Cu2GeO4 [I-42m, #121]; r2SCAN; N(E) within ~0.2 eV of EF 0.394 states/eV per atom
NaCl-type yttrium antimonide, under 3 GPa; PBEsol; N(E) within ~0.2 eV of EF 0.149 states/eV per atom; Tm 2276 K; ⟨vF⟩ 7.767 10⁵ m/s [observed: YSb (Fm-3m) at ambient pressure: melting point 2583 K (congruent melting)]
LiMgPt4 [P-6]; PW91; N(E) within ~0.2 eV of EF 0.492 states/eV per atom
Ti2TaCu3 [P3m1, #156], under 5 GPa; LDA; N(E) within ~0.2 eV of EF 1.015 states/eV per atom
Be2RuPt [P4/mmm, #123], under 8 GPa; r2SCAN+rVV10; N(E) within ~0.2 eV of EF 0.548 states/eV per atom; ⟨vF⟩ 5.349 10⁵ m/s
PbSc2SnO6 [P4/mmm, #123]; PBEsol+U; N(E) within ~0.2 eV of EF 0.737 states/eV per atom
MnTaS4 [P-6m2], at 0.5 GPa; rev-vdW-DF2; N(E) within ~0.2 eV of EF 0.686 states/eV per atom; spin polarization near EF 31.77 %; largest on-site spin moment 1.256 Bohr magnetons
rock salt indium antimonide; LDA; N(E) within ~0.2 eV of EF 0.615 states/eV per atom; ⟨vF⟩ 10.21 10⁵ m/s